Simulation summary

K6CoSe4 (P63mc) was studied in DFT-r2SCAN, where its volume equals 32 Å³/atom. Within DFT-r2SCAN, In3Al5O12 (Ia-3d) is found to have a calculated Kane energy of the transition across the least direct gap of 0.00 eV. Within derived from HSE06, and from the Bethe-Salpeter equation (on r2SCAN's bands, from G0W0's gap), with any spin-orbit correction, Ba2Zn3F10 (C2/m) is found to have a photon energy of the first bright exciton, with its try's spin-orbit shift of 8.71 eV. NbMoGaC (P63mc) (spin-orbit: if heavy) was studied in linear response in r2SCAN, where its electron-phonon coupling λ equals 0.76. Sb₂TeBr (R3̄m, #166) was studied in HSEsol, where its calculated least direct gap equals 0.19 eV, its calculated band gap with spin-orbit coupling equals 0.00 eV, its density equals 5.78 g/cm³ and its energy above competing phases equals 23 meV/atom. Within DFT-HSE06, Cd4Ga2O7 (P63/mmc) is found to have a calculated least direct gap of 0.79 eV. The (111) surface of Li4Ca3Si2N6 (C2/m) was studied in DFT-r2SCAN, where its surface energy equals 1.2 J/m2. GaGeO₃ (P3̄1m, #162) was studied in an optimally tuned hybrid (PBE-based, with a spin-orbit correction), where its calculated excess of the least direct gap over the band gap, by the optimally tuned hybrid equals 0.08 eV. TmFeO3 (Pnma) was studied in DFT-r2SCAN (remark: 4f moments left out), where its net moment equals 0.0 μB/atom. Sc₆As₅Se (C2/m, #12) was studied in anisotropic Eliashberg theory in r2SCAN, where its superconducting temperature by anisotropic Eliashberg theory in r2SCAN equals 0.0 K. Cr₈V (I4/mmm, #139) was studied in DFT-r2SCAN, where its density equals 6.66 g/cm³, its energy above competing phases equals 6 meV/atom, its cohesive energy equals 3.61 eV/atom and its states at Fermi level equals 0.33 per eV per atom. Within DFT-r2SCAN, hcp Fe is found to have a density of 7.62 g/cm³, a cohesive energy of 4.50 eV/atom and a states at Fermi level of 1.037 per eV per atom. Experimentally, it has a density of 8.28 g/cm³ (ϵ (hcp), 300 K, high-pressure phase, extrapolated to zero pressure). Experimentally, Fe (Im-3m) has a cohesive energy of 406 kJ/mol (heat of atomization). CrYB₄ (Pbam, #55) (temperature: 300) was studied in Boltzmann equation in PBEsol, where its mean width of the phonons, as a share of their frequency, at 300 K by the Boltzmann equation in PBEsol equals 0.30 % and its share of the lattice thermal conductivity that is tunnelling between modes at 300 K by the Boltzmann equation in PBEsol equals 0.48 %. ZnHf₂N (P6₃/mmc, #194) was studied in r2SCAN+rVV10, where its density equals 11.78 g/cm³, its energy above competing phases equals 104 meV/atom, its cohesive energy equals 6.04 eV/atom and its states at Fermi level equals 0.37 per eV per atom. Within DFT-r2SCAN, alpha-MnSe (1 0 0) is found to have an ionization energy of 4.9 eV. CuGe₁₂Si₁₆P₃ (0 0 1) (P1, #1) was studied in DFT-r2SCAN, where its surface energy equals 1.1 J/m2. Within DFT-r2SCAN, Ga₈CoSc₂ (1 1 2) (P4/mmm, #123) (no spin) is found to have a surface energy of 1.2 J/m2. GaCo₄CuSe₈ (F4̄3m, #216) was studied in DFT-r2SCAN, where its density equals 6.50 g/cm³, its energy above competing phases equals 9 meV/atom and its cohesive energy equals 3.69 eV/atom. Within DFT-r2SCAN, PaMn₃O₆ (P1, #1) is found to have a bulk modulus of 121 GPa. Within DFT-r2SCAN, Ni₂Sc₇Te₂ (Imm2, #44) is found to have a volume of 22 Å³/atom. Within DD-RSH-CAM, C₄N₆ (Cmce, #64) is found to have a calculated band gap of 5.6 eV. CdP2 (P63/mmc) (no spin) was studied in optB86b-vdW, where its volume equals 21 Å³/atom. Experimentally, CdP2 (Pna21) has a volume of 23.07 Å³/atom (diffraction). Zn₆RhMn (Fm3̄m, #225) was studied in DFT-r2SCAN, where its calculated band gap equals 0.0 eV. Tm3Os (Pnma) was studied in DFT-r2SCAN, where its energy of formation equals -0.4 eV/atom. SnGaAgSe₄ (I4̄, #82) was studied in HSE06+D3, where its net moment equals 0.0 μB/atom. The (121) surface of PdSe (P42/m) was studied in DFT-r2SCAN, where its ionization energy equals 5.6 eV. BaW4O12 (Im-3m) was studied in Boltzmann equation in r2SCAN (remark: without scattering by electrons; metallic, and in good metals electrons carry most of the heat; the lattice part leaves out scattering by electrons, so may be too high), where its ratio of the best direction's lattice thermal conductivity to the worst's at 300 K by the Boltzmann equation in r2SCAN equals 1.00, its lattice thermal conductivity in r2SCAN at 300 K in the worst direction equals 18.34 W/(m K) and its mean lattice thermal conductivity at 300 K by the Boltzmann equation in r2SCAN equals 18.34 W/(m K). Within phonons at Γ and the response to a field (r2SCAN), TlUO₈HSe₂ (P2₁/c, #14) is found to have a static permittivity, as AMSET was given it of 11.3 and a polar phonon's effective energy of 30 meV. orthorhombic BaI₂ (1 1 0) was studied in r2SCAN+rVV10, where its surface energy equals 0.3 J/m2. Nb₂TiC₂ (C2/c, #15) was studied in DFT-r2SCAN, where its phonon-limited resistivity at 300 K equals 55 μΩ cm. NiO (Fm-3m) was studied in r2SCAN+U with independent particles and r2SCAN+U's gap, at long wavelengths, where its long-wave birefringence by independent particles equals 0.002 and its long-wave refractive index by independent particles equals 2.31. Experimentally, NiO (Fm-3m) has a size of the birefringence of 0.003 (at 590 nm, thin layer, single antiferromagnetic domain below Néel temperature, optic axis [111], approximate) and a refractive index of 2.27 (bunsenite, rock-salt, at 671 nm). TiCaGeO₅ (C2/c, #15) was studied in Boltzmann equation in r2SCAN, where its share of the lattice thermal conductivity that is tunnelling between modes at 300 K by the Boltzmann equation in r2SCAN equals 35.53 %, its ratio of the best direction's lattice thermal conductivity to the worst's at 300 K by the Boltzmann equation in r2SCAN equals 1.37, its lattice thermal conductivity in r2SCAN at 300 K in the worst direction equals 2.19 W/(m K), its mean width of the phonons, as a share of their frequency, at 300 K by the Boltzmann equation in r2SCAN equals 6.13 % and its mean lattice thermal conductivity at 300 K by the Boltzmann equation in r2SCAN equals 2.66 W/(m K).